Formula, Space group, System, Functional, Remark, Result, lab value
Ga5NP2As2, R3m, -, DFT (PBEsol), -, heat of formation -0.2 eV per atom, -
CdO, Fm-3m, +0.75% uniaxial strain along [001], DFT-LDA, -, volume per atom 13 Å³/atom, unstrained CdO (Fm-3m): volume = 12.95 Å³/atom (diffraction)
CoGaGe, P4/nmm, +1.2% biaxial strain in the (001) plane, DFT-LDA, -, mean density of states in a window of roughly ±0.2 eV centred on E_F 0.664 states/eV per atom, -
TiRh4Zn2Ge, P4/mmm, "33% unlike-species pairs, P4/mmm ordering", r2SCAN meta-GGA, -, lattice parameter along the a axis 4.237 Å; cell length c 6.066 Å; crystallographic density D_x 10.11 g/cm^3; average nearest-neighbour interatomic distance 2.599 Å, -
CuGeF4, C2/c, under 9 GPa pressure, DFT (PBEsol), -, volume per atom 11 Å³/atom, -
orthorhombic silicon disulfide, -, "ε = +2% along [001], all other strain components zero", r2SCAN+D3(BJ), -, theoretical bandgap energy 3.2 eV, -
Ti5Pt11, P4mm, fixed Ti5Al11 cell, OFR2, -, theoretical bandgap energy 0.0 eV, -
MnAl2TiO6, R3, (0001) in-plane biaxial strain of +0.5%, PBEsol+DMFT, not the ground state, theoretical bandgap energy 3.5 eV, -
Hf4TeSe3, C2, "+1.6% equibiaxial strain in (010), other strain components zero", r2SCAN meta-GGA, -, theoretical bandgap energy 0.0 eV, -
Rh3In4, R-3m, -, r2SCAN meta-GGA, -, volume per atom 18 Å³/atom, -
IrN2, P21/c, -, DFT (PBEsol), -, theoretical bandgap energy 0.4 eV, -
Th3P4-type U3Sb4, -, (111) in-plane biaxial strain of +0.8%, PET-OMat-S+D3(BJ) (machine-learned potential), -, volume per atom 26 Å³/atom, unstrained U3Sb4 (I-43d): volume = 27.02 Å³/atom (diffraction)